## Ga₂LuAlO₆ (space group No. 146)
DFT-PBE results
ρ: 6.889 g/cm^3
⟨dNN⟩: 1.958 Å
length of lattice vector a: 5.186 Å
cell parameter along the c axis: 13.58 Å
mean Lu-site bond distance (CN = 6): 2.248 Å

## In₄PAsSb₂ (space group No. 6)
DFT-PBE results
ρ: 5.245 g/cm^3
⟨dNN⟩: 2.681 Å
length of lattice vector a: 6.327 Å
unit-cell parameter b: 4.489 Å
cell parameter along the c axis: 9.014 Å
β (conventional cell): 90.03 degrees

## BaCaTi2O6 (space group Fm-3m)
DFT-PBEsol results
ρ: 5.089 g/cm^3
⟨dNN⟩: 2.122 Å
length of lattice vector a: 7.840 Å
mean Ca-site bond distance (CN = 12): 2.772 Å

## Co (space group No. 225)
DFT-PBE results
remark: doubtful
ρ: 9.538 g/cm^3
⟨dNN⟩: 2.439 Å
length of lattice vector a: 3.449 Å
mean Co-site bond distance (CN = 12): 2.439 Å
experiment: density 8.8 g/cm³ (fcc, 298 K), a = 3.561 Å (cubic)

## Ga₂Al₂SbPAs₂ (space group No. 40)
DFT-r2SCAN results
ρ: 4.356 g/cm^3
⟨dNN⟩: 2.450 Å
length of lattice vector a: 8.119 Å
unit-cell parameter b: 8.126 Å
cell parameter along the c axis: 11.46 Å

## RuNb2WC4 (space group Pmm2)
DFT-PBEsol results
ρ: 10.18 g/cm^3
⟨dNN⟩: 2.196 Å
length of lattice vector a: 2.828 Å
unit-cell parameter b: 2.929 Å
cell parameter along the c axis: 10.21 Å
mean Ru-site bond distance (CN = 6): 2.197 Å

## Na₂TiCl₆ (space group No. 225)
DFT-PBE results
ρ: 2.223 g/cm^3
⟨dNN⟩: 2.590 Å
length of lattice vector a: 9.712 Å
mean Na-site bond distance (CN = 12): 3.435 Å

## HfSnO₄ (space group No. 115)
DFT-PBEsol results
ρ: 8.939 g/cm^3
⟨dNN⟩: 2.038 Å
length of lattice vector a: 3.558 Å
cell parameter along the c axis: 5.299 Å
mean O-site bond distance (CN = 2): 2.038 Å

## EuGa₂Al₂ (space group No. 139)
DFT-PBE results
ρ: 5.651 g/cm^3
⟨dNN⟩: 2.707 Å
length of lattice vector a: 4.289 Å
cell parameter along the c axis: 11.04 Å
mean Eu-site bond distance (CN = 16): 3.388 Å
experiment: a = 4.33, c = 10.925 Å (tetragonal ordered BaAl4-type, Al on 4d and Ga on 4e, 90 K, single crystal X-ray diffraction)

## Sr2SnTiO6 (space group P4/mmm)
DFT-PBE results
ρ: 5.582 g/cm^3
⟨dNN⟩: 2.154 Å
length of lattice vector a: 5.681 Å
cell parameter along the c axis: 4.035 Å
mean Sr-site bond distance (CN = 12): 2.845 Å

## Co₃NiV₈ (space group No. 221)
DFT-PBEsol results
ρ: 6.456 g/cm^3
⟨dNN⟩: 2.372 Å
length of lattice vector a: 5.489 Å
mean V-site bond distance (CN = 4): 2.377 Å

## wurtzite InN
DFT-r2SCAN results
ρ: 6.838 g/cm^3
⟨dNN⟩: 2.164 Å
length of lattice vector a: 3.551 Å
cell parameter along the c axis: 5.729 Å
mean In-site bond distance (CN = 4): 2.166 Å
experiment: density 6.88 g/cm³ (hexagonal, 298 K), a = 3.54, c = 5.7 Å